Simulation summary

Compound & Symmetry & Method & Energy of formation [eV/atom] & experiment \\
\hline
TaSnSi4CGe5 & R3 & DFT-PBEsol & 0.38 & - \\
MgZrS$_{2}$ & P6$_{3}$/mmc & DFT-HSE06 & -1.63 & - \\
InCuS$_{2}$ & R-3m & DFT-r2SCAN & -0.53 & InCuS2 (I-42d): formation enthalpy = -221.7 kJ/mol \\
Cd$_{3}$S$_{2}$Te & Immm & DFT-r2SCAN & -0.56 & - \\